Compound & Symmetry & System & Theory & Remark & Volume [A^3/atom] & experiment \\
\hline
perovskite cesium cadmium fluoride & - & - & PBE+D4 & - & 18.6 & - \\
monoclinic ordered Sn$_{1.5}$Ge$_{0.5}$SiN$_4$ & Pm & uniaxially strained by +1.5% along [010] & DFT (PBE) & - & 14.0 & - \\
B1 RbF & - & - & MACE-MPA-0 (machine-learned potential) & - & 23.4 & volume = 22.43 Å³/atom (diffraction) \\
orthorhombic Si$_2$GeO$_6$ & C222 & - & DFT (PBEsol) & - & 14.9 & - \\
tetragonal ordered Mg$_{0.4}$Zn$_{0.6}$O & I$\bar{4}$m2 & under 3 GPa & MACE-MPA-0+D3(BJ) (machine-learned potential) & - & 11.8 & - \\
tetragonal GeBiGaSe$_4$ & I$\bar{4}$m2 & - & PET-OMat-S (machine-learned potential) & - & 25.4 & - \\
tetragonal CsP$_4$F$_{13}$ & I$\bar{4}$ & - & r2SCAN meta-GGA & - & 17.3 & - \\
W3Ag & Cmmm & at 4.5 GPa & PET-OMat-S (machine-learned potential) & - & 16.2 & - \\
zinc-blende GaP & - & (001) biaxial strain, ε = +0.8% & DFT (PBE) & - & 21.0 & unstrained GaP (F-43m): volume = 20.24 Å³/atom (diffraction) \\
monoclinic Si$_{11}$C & Pm & (001) biaxial strain, ε = -1% & MACE-MPA-0 (machine-learned potential) & - & 18.4 & - \\
Y2NiAlO6 & R-3 & +2% biaxial strain in the (0001) plane & DFT (PBEsol) & - & 10.4 & - \\
orthorhombic In$_6$NP$_5$ & C222 & - & SevenNet-0 (machine-learned potential) & - & 24.3 & - \\
orthorhombic ZrTaSi$_4$ & F222 & - & DFT (PBE) & - & 15.6 & - \\
monoclinic AlB$_3$As$_4$ & C2/m & - & rVV10 & - & 18.9 & - \\
ScBP2 & P-3m1 & - & r2SCAN meta-GGA & - & 15.1 & - \\
orthorhombic Te$_2$MoS$_9$ & Cmmm & - & PET-MAD-S 1.6 (machine-learned potential) & - & 28.0 & - \\
AgMn$_3$N & P-4m2 & biaxially strained by -1% in the (001) plane & PET-OMat-S (machine-learned potential) & doubtful & 12.7 & unstrained AgMn3N (Pm-3m): volume = 12.99 Å³/atom (diffraction) \\
PbSi2C3 & P63mc & +3% biaxial strain in the (11-20) plane & DFT (PBEsol) & - & 13.3 & - \\
monoclinic ordered ZnS$_{0.1}$Se$_{0.8}$Te$_{0.1}$ & Cm & (001) biaxial strain, ε = -3% & Stillinger-Weber (force field) & - & 22.3 & - \\
Cd2SSe & Cm & Cm order with 44% unlike pairs & PET-OMAD-S (machine-learned potential) & - & 26.4 & - \\
monoclinic MnPtNi$_2$ & C2/m & - & LAK & - & 13.5 & - \\
monoclinic ordered Sn$_{0.25}$Ge$_{0.75}$Se & Pm & - & DFT-LDA & - & 22.3 & - \\
B2 RuTi & Pm-3m & - & SCAN & - & 14.3 & volume = 14.47 Å³/atom (diffraction) \\
Ti2NbTa2C5 & R3m & -2% uniaxial strain along [1-100] & DFT-LDA & - & 10.3 & - \\